Computed values

formula  space group  case  theory  remark  result  expt.
B-tantalum(V) oxide  -  (001) in-plane biaxial strain of +1.5%  HSE06  -  lattice constant a 13.01 Å; lattice constant b 4.947 Å; lattice constant c 5.478 Å; density 8.564 g/cm³; mean distance to the nearest neighbour 1.898 Å; shortest distance from O to its first shell of neighbours 1.839 Å  Ta2O5 (C2/c): a = 12.785, b = 4.854, c = 5.528 Å (X-ray powder diffraction, on the paper's own axes); unstrained Ta2O5 (phase not stated): density = 8.2 g/cm³ (given as specific gravity)
Al4NP2As  Pm  -  r2SCAN  doubtful: the gap is so narrow that the bands may be inverted  hole mass (harmonic mean over directions) 0.361 m_e  -
SnSe (tin(II) selenide)  -  isolated sheet, +6% in-plane biaxial strain  PBE0@PBE  -  electron affinity 3.29 eV  -
Hf6SnBi2  P-62m  -1.5% uniaxial strain along [0001]  PBEsol  -  density of states within about 0.2 eV of the Fermi level 0.515 states/eV per atom; energy relative to the unstrained cell 1.757 meV/atom; uniaxial stress, positive in tension -1.498 GPa  -
KC2N2I  C2/m  -  HSE06  -  calculated smallest direct gap 6.054 eV  -
ordered PbGe0.25Si1.75  P3m1  -  PET-OMat-S (machine-learned potential)  -  lowest optical phonon at the zone centre (negative if imaginary) 11.62 cm⁻¹  -
BaTl4Sb2  C2/m  -  r2SCAN  -  density of states within about 0.2 eV of the Fermi level 0.347 states/eV per atom  -
beta-cristobalite silicon dioxide  I-42d  -  r2SCAN  -  hole mass (harmonic mean over directions) 3.231 m_e  -
HfVIr6  Fm-3m  -  SevenNet-0 (machine-learned potential)  -  bulk modulus 293 GPa  -
RbLiHfF6  P312  -  PBEsol  -  energy of formation -3.48 eV per atom  -
LiZrRhPb  F-43m  -  rVV10  -  shear modulus (Hill average) 47.47 GPa; Young's modulus (Hill average) 124.5 GPa; elastic constant C11 149.7 GPa; elastic constant C12 89.68 GPa; elastic constant C44 64.52 GPa  -
WRe4Al  F-43m  -  r2SCAN  -  density of states within about 0.2 eV of the Fermi level 0.830 states/eV per atom; shear modulus (Hill average) 61.51 GPa; Young's modulus (Hill average) 172.6 GPa; elastic constant C11 369.6 GPa; elastic constant C12 258.8 GPa; elastic constant C44 65.97 GPa  -
ScTi2Cr3  P4/mmm  +3.6% biaxial strain in the (001) plane  SevenNet-l3i5 (machine-learned potential)  -  volume 15.5 Å³ per atom  -
Ba2MgAgAl4  C2/m  +1.6% strain along the [010] axis, no transverse cell relaxation  HSE06  -  calculated band gap 0.00 eV  -
SbCl5 (antimony(V) chloride)  P63/mmc  at a pressure of 0.5 GPa  rev-vdW-DF2  -  mean electron mass 0.36 electron masses  -
MnPdSeS3  Cm  -  rev-vdW-DF2  -  energy of formation -0.46 eV per atom  -
Cd3SnSeTe3  R3m  -  MACE-MPA-0 (machine-learned potential)  -  shear modulus (Hill average) 16.94 GPa; Young's modulus (Hill average) 45.00 GPa; elastic constant C11 67.52 GPa; elastic constant C12 33.55 GPa; elastic constant C13 32.34 GPa; elastic constant C33 61.82 GPa  -
Ti2TaMoC3  P-1  P-1 ordering, 80% unlike pairs  r²SCAN+D3(BJ)-ATM  -  density of states within about 0.4 eV of the Fermi level 0.416 states/eV per atom  -
NbP2 (niobium diphosphide)  C2/m  (001) in-plane biaxial strain of +1%  HSE03  doubtful: the cell isn't fully relaxed  energy relative to the unstrained cell 3.587 meV/atom; mean in-plane stress, positive in tension 3.654 GPa  -
CuPS3  P42/mnm  at a pressure of 1 GPa  LDA  doubtful: the result may have an error that comes from the set-up or the analysis  mean electron mass 1.92 electron masses  -
AgPd2Zn  P4/mmm  initial space group Cmmm  RPA@r²SCAN  -  energy relative to the Fm-3m structure -21.25 meV/atom  -
Li2NaTa3O9  P-3m1  -  PBEsol  -  volume 12.3 Å³ per atom  -
Mn2Pd3Ni  C2/m  -  PBEsol  -  net moment 1.51 μB per atom  -
Mo2AlN  P63/mmc  (11-20) in-plane biaxial strain of +1%  WC  -  density of states within about 0.2 eV of the Fermi level 0.696 states/eV per atom  -